Computed values

CsRb2Cr2F9 (P63/mmc) | PBE+U | net spin moment 0.00 μ_B/atom
t-hafnia | revPBE | volume 11.5 A^3/atom; vs experiment: HfO2 (P21/c): volume = 11.53 Å³/atom (diffraction)
InGaN2 (R-3m) | GGA-PBEsol (remark: doubtful: it includes the strain energy of another functional's geometry) | formation energy -0.15 eV per atom
indium(I) oxide (No. 224), at a pressure of 2 GPa | DFT-LDA | min. optical phonon freq. at Γ (imag. as negative) -91.46 cm^-1
D022 TaPd3 (I4/mmm) | GGA-PBE | density of states N(E) averaged over approximately EF ± 0.2 eV 0.372 states/eV per atom | mean Fermi speed 5.160 10⁵ m/s
C6Cr12Fe11 (No. 225) | GGA-PBE | lattice parameter along the a axis 10.42 Å
GeSi2N4 (Cc), -2% uniaxial strain along [001] | GGA-PBEsol | volume 10.0 A^3/atom
FeSi-type RuSi (P213) | DFT-LDA | calculated smallest direct gap 0.315 eV; vs experiment: band gap = 0.31 eV (activated resistivity)